Calculated properties

When a neutral Pd-on-Pt antisite defect (Pd_Pt) (site 4 of 4) in tetragonal Pt9Pd2Sb (P4/mmm) (24-atom cell, from the pure elements) is calculated with rev-vdW-DF2 (remark: doubtful: it includes the strain energy of another functional's geometry), the ΔEf is -0.3 eV.

We ran LDA on monoclinic HfNiSi2 (P2_1/m) and found that its DOS within ~0.4 eV of EF is 0.243 states/eV per atom.

We ran evGW0@PBEsol on S incorporated on the O sublattice (S_O) in rhombohedral CaSnO3 (calcium metastannate) (R-3) (1 in 24) and found that its calculated largest energy gap near the Fermi level is 4.583 eV and its calculated energy separation between the highest filled and lowest empty states is 4.583 eV. When undoped CaSnO3 (R-3) is measured, the band gap is 4.4 eV (powder, optical absorption).

When As incorporated on the Ge sublattice (As_Ge) (next to 4 Sn) in trigonal Sn5Ge7 (P3) (1 in 21) is calculated with HSE06, the DOS within ~0.4 eV of EF is 0.170 states/eV per atom.